Simulation summary

As measured, LiZnP (F-43m) has a volume of 16.08 Å³/atom (diffraction). According to DFT (r2SCAN), LiZnP (F-43m) has a volume of 15 Å³ per atom.

At the DFT (r2SCAN) level, Rb2LiMnH6 (P-3m1) (remark: the magnetic order is undecided) shows a net magnetization of 0.2 Bohr magnetons per atom.

According to r²SCAN+rVV10, MgHg2Se3 (Imm2) has a formation energy of -0.6 eV atom⁻¹.

When BaS (Fm-3m) is measured, the formation enthalpy is -460 kJ/mol (298 K). According to DFT (r2SCAN), rock-salt BaS (Fm-3m) has a formation energy of -2.4 eV atom⁻¹.